Relaxed structures from a DFT study of K on Nb's site in LiNbO3 (R3c)

They can include metastable forms and reference structures, such as a clean host or a free molecule. Learned potentials proposed many of the starting structures, and made any amorphous part.

A periodic cell (KLi16Nb15O48, charge -1, net moment 1 μB), relaxed in HSE06 with forces of up to 0.11 eV/Å left:
80
Lattice="-5.1376 -8.8986 0 -10.2753 0 0 -5.1376 -2.9662 -9.2559" pbc="T T T"
Li -15.419 -11.852 -9.247
Li -12.828 -7.445 -9.234
Li -5.183 -3.03 -8.998
Nb -18.025 -10.474 -8.595
Nb -15.358 -5.998 -8.624
Nb -12.842 -10.363 -8.538
Nb -10.264 -5.94 -8.512
O -14.672 -4.536 -7.864
O -6.79 -6.231 -7.796
O -6.834 -2.849 -7.831
O -9.292 -10.458 -7.736
O -17.228 -8.908 -7.69
O -14.387 -7.301 -7.695
O -11.922 -6.117 -7.675
O -11.801 -2.812 -7.703
O -14.501 -10.591 -7.645
O -12.205 -8.834 -7.647
O -9.277 -7.239 -7.62
O -9.617 -4.421 -7.636
Li -7.653 -4.499 -7.254
Li -15.289 -8.916 -6.964
Li -12.901 -4.407 -7.004
Li -10.342 -9.027 -6.903
Nb -7.571 -7.62 -6.436
Nb -12.832 -7.356 -6.216
Nb -10.247 -2.934 -6.233
K -5.224 -3.202 -5.916
O -6.824 -5.002 -5.484
O -8.668 -8.631 -5.36
O -16.304 -7.672 -5.38
O -13.568 -5.853 -5.373
O -8.034 -5.799 -5.42
O -13.169 -3.16 -5.416
O -16.014 -10.325 -5.338
O -11.064 -9.935 -5.281
O -13.833 -8.689 -5.327
O -11.232 -7.414 -5.313
O -11.25 -4.269 -5.316
O -8.652 -3.134 -5.29
Li -12.854 -10.294 -4.674
Li -17.926 -10.305 -4.604
Li -15.441 -6.07 -4.609
Li -10.4 -5.918 -4.463
Nb -10.346 -8.933 -3.968
Nb -15.389 -8.894 -3.919
Nb -12.85 -4.442 -3.868
Nb -7.768 -4.374 -3.783
O -4.302 -4.576 -3.16
O -6.767 -9.116 -3.063
O -14.809 -7.327 -3.053
O -9.627 -7.245 -3.103
O -9.436 -4.612 -3.088
O -6.971 -2.862 -3.081
O -4.115 -1.323 -3.105
O -11.876 -5.797 -3.049
O -9.249 -1.295 -3.045
O -11.914 -9.039 -2.904
O -6.777 -5.705 -2.932
O -12.216 -2.977 -2.925
Li -7.77 -7.401 -2.366
Li -12.853 -7.379 -2.334
Li -10.319 -2.981 -2.28
Li -5.092 -2.92 -2.262
Nb -10.256 -6.023 -1.631
Nb -5.146 -5.924 -1.586
Nb -7.684 -1.458 -1.603
Nb -2.584 -1.441 -1.608
O -8.399 -8.817 -0.787
O -11.269 -7.287 -0.754
O -13.742 -6.098 -0.788
O -10.891 -4.429 -0.828
O -8.678 -2.854 -0.843
O -13.524 -8.867 -0.704
O -6.117 -7.213 -0.711
O -8.621 -6.132 -0.744
O -5.748 -4.388 -0.706
O -3.608 -2.758 -0.721
O -11.24 -1.69 -0.749
O -6.085 -1.688 -0.692
Li -12.768 -4.384 -0.191

A periodic cell (KLi16Nb15O48, charge -2), relaxed in HSE06 with forces of up to 0.13 eV/Å left:
80
Lattice="-5.1376 -8.8986 0 -10.2753 0 0 -5.1376 -2.9662 -9.2559" pbc="T T T"
Li -15.398 -11.846 -9.227
Li -5.2 -3.015 -9.001
Nb -18.022 -10.494 -8.577
Nb -12.877 -10.344 -8.578
Nb -15.357 -5.994 -8.614
Nb -10.27 -5.942 -8.515
O -6.85 -2.835 -7.886
O -6.792 -6.235 -7.794
O -14.678 -4.532 -7.845
O -14.503 -10.591 -7.667
O -9.302 -10.453 -7.742
O -17.23 -8.917 -7.683
O -12.21 -8.82 -7.673
O -14.394 -7.302 -7.692
O -11.917 -6.104 -7.671
O -9.595 -4.411 -7.666
O -9.279 -7.237 -7.618
O -11.818 -2.825 -7.649
Li -7.65 -4.482 -7.272
Li -15.288 -8.945 -6.958
Li -10.358 -9.036 -6.907
Li -12.943 -4.362 -6.92
Nb -7.576 -7.626 -6.431
Nb -12.821 -7.37 -6.223
Nb -10.23 -3.001 -6.199
K -5.319 -3.185 -5.942
O -6.833 -5.032 -5.495
O -8.665 -8.644 -5.361
O -16.301 -7.686 -5.384
O -13.555 -5.874 -5.38
O -8.047 -5.822 -5.407
O -16.005 -10.363 -5.325
O -11.072 -9.917 -5.276
O -13.832 -8.698 -5.334
O -11.225 -7.422 -5.324
O -11.086 -4.354 -5.31
O -13.323 -3.185 -5.298
O -8.578 -3.113 -5.302
Li -12.855 -10.287 -4.687
Li -17.962 -10.375 -4.627
Li -15.416 -6.075 -4.59
Li -10.395 -5.932 -4.459
Nb -10.341 -8.93 -3.955
Nb -12.882 -4.331 -3.97
Nb -15.398 -8.914 -3.924
Nb -7.753 -4.358 -3.788
O -6.768 -9.103 -3.064
O -14.801 -7.349 -3.058
O -9.617 -7.253 -3.119
O -9.394 -4.585 -3.061
O -4.289 -4.615 -3.118
O -6.95 -2.854 -3.065
O -4.131 -1.318 -3.082
O -11.827 -5.766 -3.044
O -9.244 -1.302 -3.038
O -11.919 -9.024 -2.897
O -6.762 -5.694 -2.945
O -12.189 -2.937 -2.913
Li -12.847 -7.325 -2.382
Li -7.778 -7.368 -2.343
Li -10.318 -2.98 -2.265
Li -5.071 -2.941 -2.277
Nb -10.335 -6.011 -1.676
Nb -5.119 -5.91 -1.6
Nb -7.678 -1.453 -1.6
Nb -2.569 -1.45 -1.613
O -8.404 -8.817 -0.811
O -13.734 -6.105 -0.772
O -8.65 -6.139 -0.78
O -10.885 -4.415 -0.811
O -8.67 -2.844 -0.828
O -13.527 -8.877 -0.685
O -11.28 -7.294 -0.738
O -6.122 -7.196 -0.746
O -5.742 -4.378 -0.703
O -3.598 -2.76 -0.72
O -11.23 -1.676 -0.734
O -6.081 -1.675 -0.683
Li -12.769 -4.386 -0.207
Li -7.707 -4.501 -0.016

A periodic cell (KLi16Nb15O48, charge -3, net moment 1 μB), relaxed in HSE06 with forces of up to 0.21 eV/Å left:
80
Lattice="-5.1376 -8.8986 0 -10.2753 0 0 -5.1376 -2.9662 -9.2559" pbc="T T T"
Li -5.135 -2.935 -9.004
Nb -17.934 -10.356 -8.591
Nb -12.897 -10.376 -8.599
Nb -15.408 -5.933 -8.548
Nb -10.278 -5.926 -8.537
O -9.29 -10.432 -7.875
O -6.86 -2.827 -7.858
O -12.244 -8.793 -7.757
O -14.668 -4.504 -7.799
O -14.516 -10.565 -7.689
O -17.301 -8.847 -7.679
O -14.436 -7.28 -7.655
O -9.294 -7.276 -7.685
O -6.801 -6.172 -7.671
O -11.905 -6.115 -7.663
O -9.589 -4.422 -7.689
O -11.793 -2.808 -7.691
Li -10.295 -8.96 -7.062
Li -15.438 -8.924 -6.971
Li -7.577 -4.419 -6.951
Li -12.91 -4.346 -6.934
Nb -12.876 -7.433 -6.277
Nb -7.754 -7.419 -6.231
Nb -10.257 -3.012 -6.235
K -5.173 -2.845 -6.005
O -11.255 -9.688 -5.439
O -8.705 -8.799 -5.373
O -13.889 -8.71 -5.36
O -13.479 -5.929 -5.377
O -8.598 -3.144 -5.384
O -16.015 -10.365 -5.338
O -16.387 -7.663 -5.325
O -11.235 -7.564 -5.321
O -8.507 -6.027 -5.321
O -6.4 -4.714 -5.298
O -11.08 -4.379 -5.341
O -13.26 -3.226 -5.293
Li -17.923 -10.381 -4.689
Li -15.399 -5.973 -4.657
Li -12.941 -10.343 -4.631
Li -10.268 -5.924 -4.519
Nb -7.607 -4.478 -3.971
Nb -12.843 -4.369 -3.957
Nb -15.432 -8.899 -3.933
Nb -10.255 -8.887 -3.874
O -6.788 -9.13 -3.055
O -14.777 -7.383 -3.064
O -9.578 -7.377 -3.069
O -11.777 -5.807 -3.09
O -9.366 -4.689 -3.061
O -4.23 -4.645 -3.099
O -7.005 -2.888 -3.115
O -4.17 -1.404 -3.124
O -9.258 -1.305 -3.056
O -11.87 -9.068 -2.934
O -6.737 -5.784 -2.91
O -12.142 -2.953 -2.905
Li -12.788 -7.355 -2.335
Li -7.734 -7.389 -2.28
Li -10.211 -3.019 -2.339
Li -5.137 -2.999 -2.299
Nb -10.299 -5.861 -1.696
Nb -5.128 -5.935 -1.619
Nb -7.701 -1.494 -1.619
Nb -2.539 -1.506 -1.604
O -8.398 -8.855 -0.825
O -11.266 -7.238 -0.795
O -8.651 -6.152 -0.798
O -13.721 -6.107 -0.813
O -10.926 -4.39 -0.751
O -8.697 -2.847 -0.791
O -13.464 -8.903 -0.732
O -6.102 -7.237 -0.737
O -5.742 -4.399 -0.729
O -3.572 -2.791 -0.725
O -11.224 -1.662 -0.69
O -6.066 -1.721 -0.717
Li -7.703 -4.515 -0.083
Li -10.307 -8.862 -0.036
Li -12.817 -4.441 -0.002

A periodic cell (KLi16Nb15O48, charge -4), relaxed in HSE06:
80
Lattice="-5.1376 -8.8986 0 -10.2753 0 0 -5.1376 -2.9662 -9.2559" pbc="T T T"
Li -5.139 -2.967 -9.037
Nb -17.946 -10.351 -8.574
Nb -12.886 -10.362 -8.572
Nb -15.401 -5.977 -8.572
Nb -10.273 -5.931 -8.538
O -9.306 -10.417 -7.866
O -14.639 -4.531 -7.865
O -6.879 -2.852 -7.867
O -14.518 -10.559 -7.681
O -17.297 -8.843 -7.681
O -12.216 -8.818 -7.684
O -14.426 -7.294 -7.674
O -9.3 -7.271 -7.68
O -6.804 -6.174 -7.686
O -11.921 -6.112 -7.682
O -9.602 -4.418 -7.681
O -11.803 -2.805 -7.681
Li -15.413 -8.903 -6.977
Li -10.319 -9.011 -6.941
Li -12.911 -4.357 -6.939
Li -7.592 -4.438 -6.945
Nb -12.815 -7.384 -6.227
Nb -7.747 -7.405 -6.23
Nb -10.264 -3.005 -6.227
K -5.138 -2.966 -6.1
O -8.696 -8.778 -5.383
O -13.528 -5.876 -5.385
O -8.601 -3.142 -5.378
O -16.009 -10.351 -5.337
O -11.162 -9.887 -5.287
O -13.855 -8.689 -5.334
O -16.377 -7.656 -5.33
O -11.231 -7.418 -5.324
O -8.509 -6.012 -5.335
O -6.401 -4.726 -5.281
O -11.086 -4.364 -5.331
O -13.257 -3.183 -5.283
Li -12.885 -10.357 -4.656
Li -17.941 -10.349 -4.665
Li -15.401 -5.982 -4.666
Li -10.272 -5.933 -4.528
Nb -10.341 -8.969 -3.96
Nb -7.61 -4.469 -3.96
Nb -12.871 -4.352 -3.956
Nb -15.412 -8.897 -3.94
O -6.778 -9.123 -3.058
O -14.784 -7.367 -3.058
O -9.634 -7.351 -3.076
O -11.822 -5.778 -3.072
O -9.367 -4.678 -3.077
O -4.254 -4.623 -3.086
O -7.012 -2.903 -3.08
O -4.148 -1.376 -3.085
O -9.267 -1.309 -3.053
O -11.916 -9.054 -2.9
O -6.76 -5.79 -2.891
O -12.152 -2.957 -2.894
Li -7.794 -7.412 -2.316
Li -12.8 -7.346 -2.318
Li -10.23 -3.043 -2.318
Li -5.137 -2.969 -2.317
Nb -10.279 -5.932 -1.742
Nb -5.146 -5.933 -1.612
Nb -7.704 -1.475 -1.611
Nb -2.564 -1.486 -1.61
O -8.403 -8.839 -0.817
O -11.285 -7.241 -0.778
O -8.642 -6.157 -0.774
O -13.73 -6.103 -0.813
O -10.898 -4.407 -0.776
O -8.697 -2.859 -0.817
O -13.49 -8.897 -0.713
O -6.101 -7.236 -0.715
O -5.759 -4.398 -0.718
O -3.586 -2.789 -0.717
O -11.238 -1.667 -0.709
O -6.071 -1.709 -0.71
Li -10.306 -8.858 -0.041
Li -7.721 -4.497 -0.049
Li -12.793 -4.442 -0.04

A periodic cell (KLi16Nb15O48, charge +4), relaxed in DD-RSH-CAM with forces of up to 0.13 eV/Å left:
80
Lattice="-5.1376 -8.8986 0 -10.2753 0 0 -5.1376 -2.9662 -9.2559" pbc="T T T"
Li -10.189 -3.064 -9.189
Li -5.267 -3.02 -9.106
Nb -17.803 -10.459 -8.675
Nb -15.312 -5.85 -8.711
Nb -12.878 -10.436 -8.527
Nb -10.241 -5.969 -8.489
O -6.757 -6.166 -7.783
O -14.658 -4.513 -7.803
O -6.784 -2.826 -7.797
O -17.208 -8.855 -7.686
O -12.327 -8.832 -7.708
O -14.499 -7.29 -7.65
O -14.513 -10.688 -7.62
O -9.216 -7.209 -7.568
O -11.859 -6.241 -7.601
O -9.67 -4.433 -7.609
O -11.89 -2.797 -7.607
O -9.128 -10.185 -7.341
Li -7.697 -4.4 -7.201
Li -10.431 -8.756 -7.124
Li -12.74 -4.556 -7.09
Li -15.369 -9.074 -6.9
Nb -7.407 -7.429 -6.571
Nb -13.1 -7.421 -6.412
Nb -10.242 -2.983 -6.176
O -8.615 -10.17 -6.051
K -5.253 -3.106 -5.809
O -8.678 -8.887 -5.485
O -11.248 -9.477 -5.368
O -11.293 -8.036 -5.401
O -13.441 -5.857 -5.411
O -6.946 -5.073 -5.427
O -15.977 -10.36 -5.296
O -13.911 -8.678 -5.332
O -16.354 -7.696 -5.349
O -8.14 -5.88 -5.326
O -11.4 -4.241 -5.324
O -8.696 -3.201 -5.22
Li -13.014 -10.295 -4.619
Li -15.431 -6.085 -4.507
Li -10.167 -5.824 -4.526
Li -12.583 -1.472 -4.439
Nb -15.405 -8.912 -3.879
Nb -12.759 -4.649 -3.851
Nb -10.287 -8.908 -3.722
Nb -7.753 -4.394 -3.72
O -4.227 -4.679 -3.201
O -9.587 -7.312 -3.148
O -12.292 -3.004 -3.095
O -6.991 -2.854 -3.061
O -4.13 -1.396 -3.083
O -6.77 -9.185 -3.046
O -14.843 -7.349 -3.029
O -11.851 -5.929 -2.984
O -9.448 -4.67 -3.023
O -9.201 -1.252 -3.002
O -6.761 -5.682 -2.862
O -11.85 -9.048 -2.786
Li -10.343 -2.939 -2.44
Li -12.951 -7.443 -2.336
Li -7.678 -7.434 -2.33
Li -5.077 -3.069 -2.249
Nb -10.215 -5.931 -1.576
Nb -2.598 -1.51 -1.611
Nb -5.134 -5.981 -1.549
Nb -7.677 -1.476 -1.537
O -8.356 -8.888 -0.782
O -8.626 -6.178 -0.754
O -10.922 -4.485 -0.77
O -8.674 -2.89 -0.787
O -11.204 -1.767 -0.776
O -6.11 -7.229 -0.658
O -13.75 -6.21 -0.709
O -5.663 -4.418 -0.682
O -3.58 -2.781 -0.701
O -13.496 -8.884 -0.584
O -11.212 -7.304 -0.638
O -6.114 -1.736 -0.627
Li -12.828 -4.447 -0.224
Li -7.576 -4.574 -0.088

A periodic cell (KLi16Nb15O48, charge +3, net moment 1 μB), relaxed in DD-RSH-CAM with forces of up to 0.14 eV/Å left:
80
Lattice="-5.1376 -8.8986 0 -10.2753 0 0 -5.1376 -2.9662 -9.2559" pbc="T T T"
Li -10.237 -3.073 -9.217
Li -5.263 -3.031 -9.102
Nb -15.354 -5.853 -8.681
Nb -17.741 -10.301 -8.617
Nb -12.887 -10.437 -8.529
Nb -10.254 -5.965 -8.526
O -14.651 -4.515 -7.807
O -6.785 -2.815 -7.784
O -17.216 -8.807 -7.695
O -12.319 -8.836 -7.713
O -14.501 -7.29 -7.653
O -9.208 -7.221 -7.67
O -6.769 -6.139 -7.729
O -14.526 -10.669 -7.635
O -11.867 -6.256 -7.618
O -9.695 -4.431 -7.639
O -11.887 -2.781 -7.627
O -9.137 -10.156 -7.318
Li -12.731 -4.534 -7.161
Li -10.417 -8.725 -7.11
Li -7.68 -4.316 -6.994
Li -15.44 -9.021 -6.874
Nb -13.101 -7.431 -6.419
Nb -7.515 -7.242 -6.389
Nb -10.279 -2.99 -6.217
O -8.539 -10.081 -6.052
K -5.112 -2.984 -5.835
O -8.715 -8.818 -5.499
O -11.263 -9.493 -5.367
O -11.298 -8.053 -5.397
O -13.429 -5.886 -5.397
O -6.507 -4.848 -5.375
O -11.455 -4.217 -5.352
O -15.968 -10.364 -5.305
O -13.918 -8.7 -5.346
O -16.364 -7.686 -5.326
O -8.375 -6.03 -5.285
O -8.705 -3.273 -5.306
Li -13.029 -10.378 -4.622
Li -15.411 -6.044 -4.521
Li -10.127 -5.866 -4.536
Li -12.538 -1.528 -4.436
Nb -15.395 -8.914 -3.894
Nb -12.752 -4.668 -3.847
Nb -7.717 -4.487 -3.81
Nb -10.304 -8.918 -3.711
O -4.215 -4.702 -3.187
O -6.761 -9.207 -3.057
O -9.597 -7.353 -3.092
O -9.436 -4.713 -3.057
O -12.275 -3.02 -3.093
O -7.011 -2.94 -3.144
O -4.131 -1.412 -3.112
O -14.819 -7.371 -3.027
O -11.844 -5.948 -2.987
O -9.193 -1.277 -3.022
O -6.76 -5.761 -2.87
O -11.861 -9.072 -2.788
Li -10.295 -2.978 -2.429
Li -12.915 -7.457 -2.265
Li -7.693 -7.462 -2.318
Li -5.132 -3.09 -2.266
Nb -5.151 -6.009 -1.559
Nb -10.204 -5.907 -1.592
Nb -2.594 -1.52 -1.616
Nb -7.731 -1.454 -1.519
O -8.359 -8.895 -0.797
O -10.936 -4.471 -0.77
O -8.713 -2.895 -0.791
O -11.219 -1.756 -0.76
O -11.217 -7.295 -0.684
O -6.117 -7.256 -0.662
O -13.759 -6.241 -0.702
O -8.624 -6.169 -0.747
O -5.688 -4.441 -0.716
O -3.591 -2.793 -0.729
O -6.119 -1.769 -0.666
O -13.486 -8.909 -0.587
Li -7.594 -4.554 -0.111
Li -12.847 -4.42 -0.067

A periodic cell (KLi16Nb15O48, charge +2), relaxed in DD-RSH-CAM with forces of up to 0.16 eV/Å left:
80
Lattice="-5.1376 -8.8986 0 -10.2753 0 0 -5.1376 -2.9662 -9.2559" pbc="T T T"
Li -5.141 -2.969 -8.958
Nb -18.009 -10.437 -8.602
Nb -12.781 -10.373 -8.603
Nb -15.444 -5.883 -8.602
Nb -10.272 -5.928 -8.454
O -9.288 -10.452 -7.767
O -14.684 -4.525 -7.77
O -6.85 -2.815 -7.772
O -14.505 -10.538 -7.66
O -17.283 -8.862 -7.661
O -12.261 -8.826 -7.724
O -14.45 -7.295 -7.656
O -6.773 -6.207 -7.722
O -11.787 -2.761 -7.722
O -9.266 -7.211 -7.555
O -11.886 -6.173 -7.56
O -9.671 -4.42 -7.554
Li -7.657 -4.475 -7.151
Li -10.319 -8.919 -7.141
Li -12.837 -4.4 -7.148
Li -15.412 -8.9 -6.978
Nb -7.598 -7.623 -6.363
Nb -13.079 -7.403 -6.359
Nb -10.147 -2.766 -6.359
K -5.135 -2.964 -5.857
O -11.169 -9.433 -5.413
O -11.277 -7.998 -5.384
O -7.985 -5.763 -5.389
O -6.796 -4.952 -5.419
O -11.565 -4.041 -5.393
O -12.859 -3.411 -5.413
O -16.021 -10.307 -5.342
O -13.893 -8.723 -5.343
O -8.65 -8.658 -5.281
O -16.332 -7.675 -5.335
O -13.455 -5.978 -5.282
O -8.724 -3.154 -5.278
Li -12.937 -10.243 -4.569
Li -5.215 -6.08 -4.57
Li -12.675 -1.468 -4.569
Li -10.275 -5.933 -4.343
Nb -15.411 -8.895 -3.885
Nb -7.762 -4.378 -3.751
Nb -10.183 -8.885 -3.747
Nb -12.875 -4.531 -3.747
O -9.573 -7.282 -3.085
O -11.792 -5.863 -3.084
O -9.453 -4.651 -3.085
O -4.326 -4.638 -3.103
O -6.991 -2.832 -3.098
O -4.094 -1.431 -3.105
O -6.764 -9.203 -3.034
O -14.855 -7.342 -3.031
O -9.204 -1.259 -3.029
O -11.784 -9.082 -2.867
O -6.79 -5.665 -2.871
O -12.244 -3.053 -2.864
Li -12.825 -7.437 -2.323
Li -7.694 -7.385 -2.329
Li -10.3 -2.969 -2.326
Li -5.134 -2.969 -2.184
Nb -5.132 -5.921 -1.561
Nb -7.7 -1.492 -1.561
Nb -2.58 -1.478 -1.559
Nb -10.274 -5.933 -1.549
O -8.402 -8.846 -0.794
O -11.262 -7.249 -0.753
O -13.735 -6.104 -0.793
O -8.639 -6.13 -0.753
O -10.919 -4.416 -0.755
O -8.694 -2.85 -0.797
O -13.467 -8.865 -0.703
O -6.139 -7.231 -0.707
O -3.6 -2.739 -0.652
O -11.224 -1.697 -0.699
O -5.708 -4.416 -0.65
O -6.109 -1.748 -0.642
Li -10.341 -8.885 -0.059
Li -7.677 -4.507 -0.063
Li -12.802 -4.4 -0.067

A periodic cell (KLi16Nb15O48, charge +1, net moment 1 μB), relaxed in DD-RSH-CAM with forces of up to 0.17 eV/Å left:
80
Lattice="-5.1376 -8.8986 0 -10.2753 0 0 -5.1376 -2.9662 -9.2559" pbc="T T T"
Li -12.821 -7.435 -9.213
Li -5.145 -3.028 -8.987
Nb -18.011 -10.44 -8.621
Nb -12.747 -10.36 -8.585
Nb -15.364 -5.974 -8.585
Nb -10.261 -5.926 -8.492
O -14.659 -4.52 -7.861
O -9.268 -10.466 -7.757
O -11.774 -2.767 -7.752
O -6.841 -2.835 -7.792
O -14.482 -10.526 -7.657
O -17.254 -8.874 -7.69
O -12.21 -8.848 -7.655
O -14.363 -7.266 -7.658
O -6.756 -6.217 -7.747
O -9.249 -7.204 -7.608
O -11.891 -6.15 -7.627
O -9.662 -4.412 -7.595
Li -7.644 -4.495 -7.199
Li -12.831 -4.418 -7.187
Li -10.291 -8.975 -6.962
Li -15.314 -8.84 -6.975
Nb -7.581 -7.62 -6.414
Nb -10.154 -2.764 -6.387
Nb -12.869 -7.382 -6.21
K -5.078 -3.153 -5.905
O -16.013 -10.301 -5.36
O -11.144 -9.905 -5.372
O -8.677 -8.642 -5.361
O -16.325 -7.681 -5.364
O -7.984 -5.776 -5.414
O -6.803 -4.964 -5.436
O -11.565 -4.04 -5.411
O -12.847 -3.396 -5.448
O -13.851 -8.697 -5.326
O -11.235 -7.594 -5.291
O -13.523 -5.919 -5.291
O -8.746 -3.179 -5.295
Li -17.854 -10.328 -4.592
Li -12.927 -10.312 -4.617
Li -15.478 -6.1 -4.602
Li -10.391 -6.04 -4.41
Nb -15.408 -8.892 -3.91
Nb -10.277 -8.847 -3.857
Nb -12.902 -4.521 -3.771
Nb -7.789 -4.402 -3.77
O -4.146 -1.358 -3.175
O -6.773 -9.184 -3.064
O -9.599 -7.291 -3.082
O -11.844 -5.83 -3.056
O -9.478 -4.671 -3.107
O -4.351 -4.619 -3.108
O -7.028 -2.857 -3.106
O -14.865 -7.337 -3.044
O -9.232 -1.269 -3.048
O -11.846 -9.064 -2.908
O -6.811 -5.687 -2.888
O -12.276 -3.026 -2.903
Li -7.724 -7.42 -2.357
Li -12.844 -7.42 -2.327
Li -10.333 -2.98 -2.304
Li -5.139 -2.919 -2.232
Nb -10.254 -5.952 -1.571
Nb -5.148 -5.91 -1.575
Nb -7.708 -1.484 -1.596
Nb -2.572 -1.458 -1.584
O -8.388 -8.83 -0.801
O -11.263 -7.252 -0.776
O -13.751 -6.103 -0.803
O -10.903 -4.418 -0.78
O -8.7 -2.853 -0.835
O -13.477 -8.859 -0.726
O -6.135 -7.226 -0.709
O -8.638 -6.122 -0.728
O -5.732 -4.411 -0.671
O -3.628 -2.734 -0.704
O -11.256 -1.712 -0.729
O -6.115 -1.731 -0.69
Li -10.324 -8.888 -0.111
Li -12.791 -4.366 -0.121

A periodic cell (KLi16Nb15O48), relaxed in DD-RSH-CAM with forces of up to 0.13 eV/Å left:
80
Lattice="-5.1376 -8.8986 0 -10.2753 0 0 -5.1376 -2.9662 -9.2559" pbc="T T T"
Li -12.836 -7.417 -9.204
Li -5.154 -3.058 -9.003
Nb -18.02 -10.439 -8.619
Nb -12.737 -10.343 -8.576
Nb -15.364 -6 -8.629
Nb -10.259 -5.929 -8.496
O -14.665 -4.535 -7.907
O -6.764 -6.227 -7.773
O -11.772 -2.764 -7.756
O -6.843 -2.834 -7.796
O -14.478 -10.519 -7.652
O -9.268 -10.468 -7.743
O -17.255 -8.878 -7.693
O -14.365 -7.265 -7.687
O -11.911 -6.133 -7.656
O -12.201 -8.848 -7.623
O -9.262 -7.199 -7.603
O -9.664 -4.412 -7.594
Li -7.636 -4.504 -7.226
Li -12.853 -4.414 -7.198
Li -15.288 -8.821 -6.971
Li -10.328 -9.043 -6.878
Nb -7.578 -7.613 -6.426
Nb -10.15 -2.76 -6.388
Nb -12.84 -7.34 -6.191
K -5.075 -3.209 -5.92
O -12.843 -3.374 -5.461
O -16.006 -10.293 -5.363
O -8.667 -8.618 -5.357
O -16.319 -7.673 -5.378
O -7.992 -5.776 -5.425
O -6.81 -4.964 -5.449
O -11.565 -4.029 -5.414
O -11.03 -9.962 -5.266
O -13.836 -8.672 -5.322
O -11.249 -7.427 -5.292
O -13.575 -5.873 -5.307
O -8.738 -3.169 -5.301
Li -12.83 -10.283 -4.661
Li -17.861 -10.317 -4.569
Li -15.482 -6.097 -4.614
Li -10.368 -6.04 -4.38
Nb -10.339 -8.957 -3.961
Nb -15.392 -8.891 -3.915
Nb -12.917 -4.513 -3.781
Nb -7.789 -4.395 -3.776
O -6.761 -9.164 -3.068
O -9.642 -7.27 -3.078
O -9.476 -4.654 -3.125
O -4.362 -4.605 -3.096
O -7.025 -2.871 -3.088
O -4.108 -1.333 -3.103
O -14.858 -7.33 -3.045
O -11.881 -5.812 -3.044
O -9.247 -1.273 -3.048
O -11.893 -9.071 -2.906
O -6.814 -5.696 -2.9
O -12.287 -3.019 -2.919
Li -7.777 -7.432 -2.415
Li -12.84 -7.425 -2.327
Li -10.354 -2.998 -2.292
Li -5.13 -2.898 -2.24
Nb -10.231 -6.02 -1.613
Nb -5.155 -5.908 -1.578
Nb -7.703 -1.468 -1.608
Nb -2.599 -1.44 -1.595
O -8.695 -2.852 -0.858
O -8.387 -8.824 -0.777
O -11.274 -7.261 -0.768
O -13.761 -6.101 -0.797
O -10.879 -4.436 -0.821
O -11.265 -1.72 -0.758
O -13.493 -8.859 -0.715
O -6.125 -7.222 -0.699
O -8.627 -6.132 -0.72
O -5.742 -4.412 -0.668
O -3.632 -2.735 -0.696
O -6.115 -1.721 -0.691
Li -12.76 -4.367 -0.164
Li -10.328 -8.889 -0.122

A periodic cell (KLi16Nb15O48, charge -1, net moment 1 μB), relaxed in DD-RSH-CAM with forces of up to 0.12 eV/Å left:
80
Lattice="-5.1376 -8.8986 0 -10.2753 0 0 -5.1376 -2.9662 -9.2559" pbc="T T T"
Li -15.422 -11.853 -9.238
Li -12.819 -7.449 -9.232
Li -5.187 -3.039 -9.001
Nb -18.021 -10.473 -8.593
Nb -15.357 -6.004 -8.628
Nb -12.855 -10.367 -8.54
Nb -10.259 -5.94 -8.517
O -14.679 -4.545 -7.883
O -6.846 -2.851 -7.86
O -9.289 -10.463 -7.759
O -6.771 -6.238 -7.785
O -17.254 -8.902 -7.678
O -14.382 -7.289 -7.698
O -11.904 -6.145 -7.677
O -11.808 -2.796 -7.68
O -14.492 -10.604 -7.641
O -12.22 -8.85 -7.634
O -9.257 -7.211 -7.627
O -9.636 -4.42 -7.64
Li -7.656 -4.503 -7.258
Li -15.284 -8.924 -6.968
Li -12.911 -4.405 -7.002
Li -10.347 -9.049 -6.9
Nb -7.573 -7.613 -6.434
Nb -12.827 -7.355 -6.218
Nb -10.244 -2.958 -6.218
K -5.256 -3.199 -5.963
O -6.829 -5.001 -5.471
O -8.674 -8.604 -5.365
O -16.317 -7.687 -5.381
O -13.542 -5.847 -5.385
O -8.013 -5.798 -5.417
O -13.236 -3.123 -5.401
O -15.994 -10.337 -5.333
O -11.047 -9.937 -5.261
O -13.839 -8.668 -5.326
O -11.25 -7.425 -5.301
O -11.243 -4.256 -5.307
O -8.652 -3.143 -5.287
Li -12.851 -10.279 -4.682
Li -7.647 -10.286 -4.599
Li -15.429 -6.087 -4.617
Li -10.415 -5.926 -4.461
Nb -10.342 -8.929 -3.96
Nb -15.388 -8.898 -3.921
Nb -12.836 -4.448 -3.871
Nb -7.768 -4.375 -3.785
O -4.276 -4.591 -3.163
O -6.754 -9.138 -3.07
O -14.837 -7.33 -3.061
O -9.647 -7.243 -3.094
O -9.419 -4.626 -3.076
O -6.993 -2.862 -3.072
O -4.109 -1.297 -3.098
O -11.871 -5.782 -3.043
O -9.235 -1.267 -3.044
O -11.894 -9.045 -2.899
O -6.771 -5.681 -2.926
O -12.232 -2.981 -2.931
Li -7.772 -7.396 -2.37
Li -12.85 -7.38 -2.337
Li -10.325 -2.99 -2.276
Li -5.086 -2.925 -2.267
Nb -10.255 -6.026 -1.63
Nb -5.146 -5.929 -1.587
Nb -7.681 -1.46 -1.602
Nb -2.583 -1.436 -1.61
O -8.383 -8.816 -0.799
O -13.749 -6.119 -0.801
O -10.878 -4.435 -0.825
O -8.686 -2.839 -0.849
O -11.254 -1.711 -0.757
O -13.49 -8.869 -0.7
O -11.269 -7.264 -0.74
O -6.127 -7.184 -0.713
O -8.638 -6.144 -0.735
O -5.718 -4.389 -0.706
O -3.611 -2.736 -0.724
O -6.097 -1.704 -0.689
Li -12.764 -4.38 -0.199
